Formula, Space group, Theory, Formation energy [eV/atom], experiment
CdBaTe2, Pnma, r2SCAN, -1.30, -
CrSiTe3, R-3, r2SCAN+rVV10, -0.33, -
PdBeLiBr5, C2/m, r2SCAN+rVV10, -0.98, -
Pb(OH)Cl, Pnma, r2SCAN, -1.29, "formation enthalpy = -110.1 kcal/mol, or -1.194 eV/atom (laurionite)"
ordered Hg0.5Zn0.5Se, I-42d, r2SCAN+rVV10, -0.52, -
NaRbO, P-62m, r2SCAN+rVV10, -1.16, -
WScC2, P63/m, PBEsol, -0.47, -
TlC2O2, Fmmm, r2SCAN+rVV10, -0.64, -
AuPtO4, Cmmm, r2SCAN, -0.21, -
ordered Hf0.5Ti0.5O2, P2/c, r2SCAN+rVV10, -3.61, "HfTiO4 (orthorhombic alpha-PbO2 type, disordered, Pbcn): formation enthalpy = -2034 kJ/mol (powder, 298 K, oxide-melt solution calorimetry with tabulated oxide enthalpies)"
Al3MoB8, Fmmm, r2SCAN, -0.12, -
V2SrTl4O8, Pnnm, r2SCAN+rVV10, -2.07, -